Calculated properties

## In₂BAs₃ in P3m1
SevenNet-0 (machine-learned potential) results
mean atomic volume: 23.7 Å3/atom

## CaPbPt₆O₈ in Pm3̄
PW91 results
DOS within ~0.4 eV of E_F: 0.234 states/eV per atom

## BaSrZr2O6 in P4/mmm, +2.4% biaxial strain in the (001) plane
DFT-r2SCAN results
cell length a: 4.279 Å
unit-cell parameter c: 8.265 Å
ρ: 5.525 g cm⁻³
mean distance to the closest neighbouring atom: 2.272 Å
minimum first-shell distance around Sr: 2.940 Å
first-shell Sr bond distance (max.): 3.025 Å

## La₂CoSnO₆ in Fm3̄m, at 5 GPa
DFT-r2SCAN results
net spin moment: 0.30 Bohr magnetons per atom

## wolframite-type ScTaO₄, -0.8% biaxial strain in the (100) plane
PET-OMat-S (machine-learned potential) results
E(ε) − E(0): 1.023 meV atom⁻¹
average in-plane stress (tensile positive): -1.756 GPa

## Mn₆AgZnN₂ in P4/mmm
MACE-MPA-0 (machine-learned potential) results
remark: without LO-TO splitting
highest optical phonon frequency at Γ: 573 1/cm

## PtFe in R3̄m
DFT-PBEsol results
cell length a: 2.687 Å
unit-cell parameter c: 12.96 Å
ρ: 15.42 g cm⁻³
mean distance to the closest neighbouring atom: 2.660 Å
measured: PtFe (P4/mmm): density = 15.5 g/cm³ (equiatomic permanent-magnet alloy)

## W₂Mo₂Se₃Te₅ in P3m1
DFT (LDA) results
remark: doubtful: it includes the strain energy of another functional's geometry
formation enthalpy: -0.34 eV atom⁻¹

## BaFe₂PAs in I4mm
LAK results
DOS within ~0.2 eV of E_F: 0.557 states/eV per atom

## Fe₃Si₃P in Pnma
DFT-PBE results
formation enthalpy: -0.41 eV atom⁻¹

## MnNiF4 in Cmmm, on the lattice of FeNiF4
LDA+U results
net spin moment: 1.17 Bohr magnetons per atom

## Hf4CN3 in C2/m, C2/m order with 46% unlike pairs
SCAN results
DOS within ~0.4 eV of E_F: 0.237 states/eV per atom

## Pb₆S₃SeTe₂ in C2/m
DFT-PBE results
mean atomic volume: 30.2 Å3/atom

## Al₂PAs in R3m, +0.5% biaxial strain in the (0001) plane
DFT-r2SCAN results
mean atomic volume: 21.9 Å3/atom

## CuNiO₄, two-dimensional structure, +1% biaxial strain in its plane
PBE+U results
DOS within ~0.2 eV of E_F: 0.325 states/eV per atom
near-E_F spin polarization: 87.26 %
largest single-site spin moment (m_max): 0.478 Bohr magnetons

## Mg2Zn3O5 in Imm2, -1.5% biaxial strain in the (001) plane
DFT-PBEsol results
mean atomic volume: 11.8 Å3/atom

## MnS in Cmc2₁, -1% uniaxial strain along [001]
SevenNet-0 (machine-learned potential) results
remark: doubtful
E(ε) − E(0): 0.268 meV atom⁻¹
σ (uniaxial, tension positive): -0.369 GPa

## SnSiN₂O in Cc
SevenNet-0+D3(BJ) (machine-learned potential) results
formation enthalpy: -1.02 eV atom⁻¹

## Sr₂TiSnO₆ in I4/m
DFT-PBE results
cell length a: 5.650 Å
unit-cell parameter c: 8.105 Å
ρ: 5.620 g cm⁻³
mean distance to the closest neighbouring atom: 2.117 Å

## CuAu-I-type Ga₂AsSb, +3% uniaxial strain along [001]
DFT-PBE results
mean atomic volume: 27.1 Å3/atom

## Ti₂MnCo₃ in Pmma
DFT-PBE results
cell length a: 4.143 Å
b lattice parameter: 2.971 Å
unit-cell parameter c: 12.47 Å

## anti-bixbyite Mg₃P₂
DFT-r2SCAN results
ρ: 2.068 g cm⁻³
mean distance to the closest neighbouring atom: 2.536 Å
cell length a: 12.01 Å
mean distance between the magnesium site and the 4 closest atoms: 2.582 Å
measured: density = 2.055 g/cm³, a = 12.03 Å (cubic, anti-Mn2O3 type)

## corundum V₂O₃, at 2 GPa
BLYP results
calculated E_g: 0.00 eV
measured: V2O3 (monoclinic, antiferromagnetic insulator, C2/c) at ambient pressure: band gap = 0.75 eV (single crystal, optical conductivity)

## Sc₂AlBi₃ in P6̄m2
DFT-PBE results
mean atomic volume: 27.8 Å3/atom